YRh2 in Fd-3m
functional: BEEF-vdW, with its ensemble's spread
formation energy: -0.74 eV/atom
measured: formation enthalpy = -196 kJ/mol, or -0.678 eV per atom (by direct-synthesis calorimetry)

cubic Laves phase ScNi₂
functional: vdW-DF-cx
formation energy: -0.55 eV/atom
measured: formation enthalpy = -129 kJ/mol, or -0.446 eV per atom (give or take 0.024, by direct synthesis calorimetry)

Ga2SnGeS6 in Fdd2
functional: SCAN
formation energy: -0.56 eV/atom

half-Heusler TiCoSb in F-43m
functional: AM05
formation energy: -0.70 eV/atom

B2 ScRh in Pm-3m
functional: BEEF-vdW
formation energy: -1.03 eV/atom
measured: formation enthalpy = -189 kJ/mol (powder, direct synthesis calorimetry)

zircon (ZrSiO₄)
functional: rev-vdW-DF2
formation energy: -3.30 eV/atom
measured: formation enthalpy = -2033.4 kJ/mol (zircon, 298 K)

tetragonal PtHg₂ in P4/mmm, tetragonal
functional: rev-vdW-DF2
formation energy: -0.03 eV/atom
measured: formation enthalpy = -5.5 kcal/mol

trigonal Sr₅Nb₄O₁₅ in P-3c1, trigonal
functional: PBE0
formation energy: -3.06 eV/atom

hexagonal ReB₄ (rhenium tetraboride) in P6₃/mmc, hexagonal
functional: B3LYP
formation energy: -0.14 eV/atom

bytízite (Cu₃SbSe₃)
functional: OFR2
formation energy: -0.14 eV/atom
measured: formation enthalpy = -164 kJ/mol (298 K, EMF)

perite (PbBiO₂Cl)
functional: r2SCANh
formation energy: -1.41 eV/atom

TlBiS2 in R-3m
functional: r2SCAN+D4
formation energy: -0.51 eV/atom

Na2Ga2GeS6 in Fdd2
functional: r2SCAN meta-GGA
formation energy: -0.97 eV/atom

orthorhombic CsCeCdSe₃ in Cmcm, orthorhombic
functional: PBE+D3
formation energy: -1.31 eV/atom

GaNb4S8 in F-43m
functional: r2SCANh
formation energy: -1.22 eV/atom

cubic HgIn₂S₄ (mercury thioindate) in Fd-3m, cubic
functional: rev-vdW-DF2
formation energy: -0.50 eV/atom

C54 titanium disilicide
functional: optB88-vdW
formation energy: -0.45 eV/atom
measured: formation enthalpy = -171 kJ/mol (solute-solvent drop calorimetry)

antifluorite Mg2Sn in Fm-3m
functional: r2SCAN meta-GGA
formation energy: -0.26 eV/atom
measured: formation enthalpy = -19.25 kcal/mol (298 K)

B1 praseodymium monoarsenide
functional: optB86b-vdW
formation energy: -1.55 eV/atom
measured: formation enthalpy = -73.4 kcal/mol (NaCl structure)

VAu2 in Cmcm
functional: r2SCAN meta-GGA
formation energy: -0.17 eV/atom

alpha-Al2O3 in R-3c
functional: rev-vdW-DF2
formation energy: -3.22 eV/atom
measured: formation enthalpy = -1675.7 kJ/mol (corundum, single crystal, 298.15 K, combustion calorimetry)

monoclinic BaCuB₂O₅ in C2, monoclinic
functional: HSEsol
formation energy: -2.38 eV/atom

rock-salt titanium(III) nitride
functional: r2SCAN+D3
formation energy: -2.02 eV/atom
measured: formation enthalpy = -80.5 kcal/mol (face-centred cubic)

cubic CeRh₃ in Pm-3m, cubic
functional: rev-vdW-DF2
formation energy: -0.62 eV/atom

B3 beryllium monosulfide
functional: HSE06+D3
formation energy: -1.22 eV/atom
measured: formation enthalpy = -56 kcal/mol (zincblende, 298.15 K, solution calorimetry)

orpiment (As2S3) in P21/c
functional: OFR2
formation energy: -0.15 eV/atom
measured: formation enthalpy = -92 kJ/mol (with the value derived for the crystal, at 298 K, by fluorine combustion calorimetry)

Na2Ti6O13 in C2/m
functional: DFT (PBEsol)
formation energy: -2.97 eV/atom
measured: formation enthalpy = -6320 kJ/mol, or -3.12 eV/atom (powder, 298.15 K, hydrofluoric acid solution calorimetry)

zinc-blende BP in F-43m
functional: rVV10
formation energy: -0.43 eV/atom
measured: formation enthalpy = -27.6 kcal/mol (cubic, 298 K)

ferroelectric tin hexathiohypodiphosphate
functional: r2SCAN+D3
formation energy: -0.43 eV/atom

rhombohedral TlBiTe₂ (thallium bismuth ditelluride) in R-3m, rhombohedral
functional: HSE06+D3
formation energy: -0.31 eV/atom

filled skutterudite PrFe₄P₁₂
functional: BEEF-vdW
formation energy: -0.53 eV/atom

δ-tantalum(III) nitride
functional: rVV10
formation energy: -0.83 eV/atom
measured: TaN (phase not stated): formation enthalpy = -58.2 kcal/mol (298 K)